Calculated properties

| crystal | symmetry | theory | result | measured |
|---|---|---|---|---|
| tetragonal La$_7$Mn$_2$Zn | P4/mbm, tetragonal | GGA-PBE | lattice constant a 12.41 Å; lattice constant c 3.923 Å | - |
| PbAs2S4 | Pnma | GGA-PBE | lattice constant a 9.492 Å; lattice constant b 3.757 Å; lattice constant c 18.57 Å; density 4.866 g/cm³; mean distance to the nearest neighbour 2.421 Å; shortest distance from As to its first shell of neighbours 2.277 Å | a = 7.89, b = 4.19, c = 19.62 Å (diffraction, on the paper's own axes); PbAs2S4 (sartorite, P21/c): density = 5.05 g/cm³ (measured specific gravity) |